{"compound": "InAlN2", "space_group": "P3m1", "system": "(11-20) surface, 4.9 Å film", "method": "PBEsol+D3", "calculated electronic band gap [eV]": 0.73, "observed": "Al0.5In0.5N (alloy, wurtzite, P63mc): optical gap 2.56 eV (film, sputtered on sapphire, degenerate n-type 10^20-10^21 cm-3, Burstein-Moss shifted)"}
{"compound": "tungsten disulfide (WS2)", "system": "vanadium-for-tungsten substitution in a sheet, doped with 14.3% vanadium", "method": "DFT-PBEsol", "work function φ [eV]": 5.76}
{"compound": "TaTiRu2(110) surface", "space_group": "P4/mmm", "system": "t_film = 4.4 Å", "method": "DFT-PBEsol", "work function φ [eV]": 4.40}
{"compound": "Ag4Br3Cl", "space_group": "Pm-3m", "method": "AM05", "calculated widest gap in the density of states around EF [eV]": 0.816, "calculated HOMO-LUMO gap [eV]": 0.816}
{"compound": "NiSi3P4", "space_group": "I-42m", "method": "DFT (LDA)", "lattice constant a [angstrom]": 5.134, "c [angstrom]": 10.30, "observed": "a = 5.16, c = 10.35 Å"}
{"compound": "Se8Cl", "space_group": "P1", "system": "middle pair", "method": "DFT-PBE", "remark": "doubtful", "binding energy Eb of the defect pair (negative for attraction) [eV]": -1.715}
{"compound": "Sn2SiGe3", "space_group": "Cm", "method": "PBE+D3(BJ)", "remark": "doubtful: it includes the strain energy of another functional's geometry", "ΔEf [eV atom⁻¹]": 0.07}
{"compound": "Ga4Se2STe3", "space_group": "Cm", "method": "SevenNet-0 (machine-learned potential)", "remark": "doubtful: it includes the strain energy of another functional's geometry", "ΔH_mix relative to Ga4Se3Te3 (Cm) and Ga4S3Te3 (Cm) [meV atom⁻¹]": -16.61}
{"compound": "Si6GeC5", "space_group": "P31m", "system": "H_i⁰ center, 36-atom cell, chemical potentials of the pure elements", "method": "DFT (LDA)", "remark": "doubtful: it includes the strain energy of another functional's geometry", "E_f [eV]": 1.85}
{"compound": "BaSrIn2O5", "space_group": "Cm", "method": "SevenNet-0 (machine-learned potential)", "GH [GPa]": 39.88, "Hill-averaged Young's modulus [GPa]": 105.1, "maximum zone-centre phonon frequency ω_max of the modelled cell [1/cm]": 594.6, "ΔH_mix relative to Ba2In2O5 (Ima2) and Sr2In2O5 (Ima2) [meV atom⁻¹]": 10.27, "Hill-averaged Poisson ratio": 0.318, "aggregate compressional wave velocity VP [km s⁻¹]": 5.071}
{"compound": "Sc6In2CN", "space_group": "Fm-3m", "method": "optB88-vdW", "density of states within about 0.4 eV of the Fermi energy [states/eV per atom]": 0.348}
{"compound": "dhcp aluminum(10-11) surface", "space_group": "P63/mmc", "system": "t_film = 7.8 Å", "method": "MACE-MPA-0 (machine-learned potential)", "surface energy σ [J/m^2]": 0.85, "observed": "Al (Fm-3m): mean surface energy 1.1 J/m² (300 K, approximate)"}
{"compound": "Bi4Sb2Te9", "space_group": "C2/m", "method": "rVV10", "ΔEf [eV atom⁻¹]": -0.19}
{"compound": "W3S4Se2", "space_group": "Cm", "method": "PBE+D3(BJ)", "average spacing between neighboring layers [angstrom]": 6.152}
{"compound": "NaAuSe(11-20) surface", "space_group": "P63/mmc", "system": "t_film = 6.6 Å", "method": "PET-OMAD-S (machine-learned potential)", "surface energy σ [J/m^2]": 0.30}
{"compound": "CuBiSCl2(100) surface", "space_group": "Cmcm", "system": "t_film = 8.0 Å", "method": "HSEsol", "calculated direct gap Eg,dir [eV]": 1.982, "observed": "bulk CuBiSCl2 (orthorhombic Cmcm): band gap 1.25 eV (powder, UV-vis-NIR diffuse reflectance)"}